- triclinic CaGe₂O₅ (P1̄, triclinic): DD-r2SCANH with spin-orbit coupling calculated band gap 6.1 eV
- monoclinic Mo₂SeS₃ (P2₁/m, monoclinic): DFT-HSE06 calculated band gap 1.4 eV; vs experiment: Mo2SeS3 (alloy, P63/mmc): optical gap = 1.79 eV (1 layer, photoluminescence)
- orthorhombic Ca₃Al₂Ge₂ (Immm, orthorhombic): DFT-r2SCAN calculated band gap 0.0 eV
- monoclinic Rb₂B₂Se₇ (C2/c, monoclinic): DFT-HSE06 calculated band gap 2.8 eV
- rhombohedral ScGa₂S₄ (R3̄m, rhombohedral): r2SCAN+rVV10 calculated band gap 0.0 eV
- monoclinic Ag₂InGaTe₂Se₂ (C2, monoclinic): an optimally tuned hybrid with spin-orbit coupling calculated band gap 1.2 eV
- monoclinic Gd₄Al₄O₁₁ (Pm, monoclinic): DFT-HSE06 calculated band gap 2.4 eV
- orthorhombic Sr₃Zn₈ (Immm, orthorhombic): DFT-r2SCAN calculated band gap 0.0 eV
- orthorhombic La₃RuAg (Cmcm, orthorhombic): r2SCAN+rVV10 calculated band gap 0.0 eV
- trigonal LiPrAg₂P₂ (P3̄m1, trigonal): r2SCAN+rVV10 (remark: 4f levels left out) calculated band gap 0.0 eV
- cubic Cd₂Ge₃O₈ (P4₃32, cubic): DFT-HSE06 calculated band gap 3.6 eV
- Lu2Se2S (Immm): HSE06+D3 calculated band gap 1.6 eV
- tetragonal CuCr₂O₄ (I4₁/amd, tetragonal): DFT-HSE06 calculated band gap 2.2 eV
- bcc SF₆ (Im3̄m, cubic): DFT-HSE06 calculated band gap 8.6 eV
- InGaTeO6 (P321): DFT-HSE06 calculated band gap 3.5 eV
- orthorhombic RbGe₃As₃ (Pnma, orthorhombic): DFT-HSE06 calculated band gap 1.2 eV
- rhombohedral Mg₅SeS₄ (R3̄m, rhombohedral): DFT-HSE06 calculated band gap 2.9 eV
- SrZnO2 (Pnma): DFT-HSE06 calculated band gap 3.9 eV; vs experiment: SrZnO2 (Pnma): band gap = 3.95 eV (nanostructure, optical absorption edge)
- ilmenite-type MgGeO₃: DFT-HSE06 calculated band gap 5.6 eV; vs experiment: MgGeO3 (Pbca): optical gap = 5.68 eV (polycrystal, 295 K, diffuse reflectance)
- orthorhombic Cd₂ZnSe₃ (Imm2, orthorhombic): G0W0 with spin-orbit coupling calculated band gap 1.8 eV; vs experiment: Cd2ZnSe3 (alloy, P63mc): band gap = 1.99 eV (295 K, photoluminescence)
- Li2CaSiS4 (I-42m): an optimally tuned hybrid calculated band gap 4.6 eV
- rhombohedral As₈Te₃ (R3̄m, rhombohedral): DFT-r2SCAN calculated band gap 0.0 eV
- tetragonal Mg₃Ta₂O₈ (I4₁/a, tetragonal): DFT-HSE06 calculated band gap 5.9 eV
- Tm4Mo4O11 (Pbam): r2SCANh (remark: 4f levels left out) calculated band gap 0.8 eV
- orthorhombic CsCu₅S₃ (Pmma, orthorhombic): an optimally tuned hybrid with spin-orbit coupling calculated band gap 1.4 eV; vs experiment: band gap = 1.41 eV (UV-vis diffuse reflectance)
- orthorhombic LaTa₂SbO₉ (Cmcm, orthorhombic): r2SCAN+D4 calculated band gap 3.6 eV
- monoclinic Ca₂Ge₃O₈ (C2/m, monoclinic): DD-RSH-CAM with spin-orbit coupling calculated band gap 6.9 eV
- orthorhombic Cu₂SnTe₂S (Imm2, orthorhombic): DFT-r2SCAN calculated band gap 0.0 eV
- monoclinic MgTeO₄ (P2₁/c, monoclinic): DFT-HSE06 calculated band gap 3.4 eV
- hexagonal InAl₃Te₄ (P6₃mc, hexagonal): DD-r2SCANH with spin-orbit coupling calculated band gap 1.8 eV
- Ba2Si5N8 (Pmn21): DFT-HSE06 calculated band gap 4.1 eV; vs experiment: optical gap = 4.0 eV (approximate, reflection spectra)
- half-Heusler VCoSb: DFT-r2SCAN calculated band gap 0.0 eV